First-principles data

Formula & Symmetry & Case & Theory & Calculated band gap [eV] & expt. \\
\hline
LaGaOSe2 & P4/nmm & - & MGGAC & 1.55 & - \\
Hf$_{2}$TiSe$_{6}$ & C2/m & -0.5% [010] uniaxial strain & BEEF-vdW & 0.00 & - \\
Ti$_{4}$Ni & I4/m & - & r2SCAN & 0.00 & - \\
PtZrSe$_{3}$Te & Pm & +1.5% [001] uniaxial strain & LDA & 0.00 & - \\
AlNb$_{2}$Mo & Fm$\bar{3}$m & - & rSCAN & 0.00 & - \\
Pb$_{2}$MgSn$_{2}$Se$_{5}$ & R$\bar{3}$m & - & r2SCAN & 0.17 & - \\
Ba$_{2}$CaTaS$_{6}$ & C2/m & - & r2SCAN & 0.00 & - \\
Rb3K2LiSb2 & R-3m & - & GW (G0W0@HSE06) & 1.67 & - \\
NaBaLaBr6 & P3 & - & WC & 2.99 & - \\
ZrPt$_{2}$In & P4$_{2}$/mmc & - & PBEsol & 0.00 & - \\
Au3Ni4In2 & C2/m & - & vdW-DF3-opt2 & 0.00 & - \\
ScHfTaO$_{6}$ & P$\bar{3}$1c & under biaxial strain of -0.75% in the (0001) plane & LDA & 3.43 & - \\
RhTeCl & C2/m & - & evGW0@PBEsol & 1.22 & band gap = 0.7 eV (295 K, transmission EELS excitation onset) \\
Sc$_{5}$In$_{2}$N$_{7}$ & C2/m & ordered C2/m structure with 38% unlike-atom pairs & WC & 0.85 & - \\
In2Ga2PSb3 & P3m1 & - & HSE06 & 0.00 & - \\
In$_{4}$Al$_{2}$NAs$_{5}$ & P3m1 & - & HSE06 & 0.00 & - \\